Simulation summary

When a 2D slab of SnPtS2Se2 is calculated with HSE06@PBE, the ionisation energy is 5.92 eV.
When the (010) surface of ordered GeS0.5Te0.5 in #8 (film thickness 6.0 Å) is calculated with HSE, the ionisation energy is 4.97 eV.
We ran GGA-PBE on the (10-10) surface of wurtzite BP (film thickness 13.9 Å) and found that its ionisation energy is 4.97 eV.
When the (110) surface of zinc-blende ZnSe in F-43m (6.1 Å film) is calculated with GGA-PBE, the ionisation energy is 5.70 eV. Experiment gives it an ionisation energy of 6.82 eV ((110) face).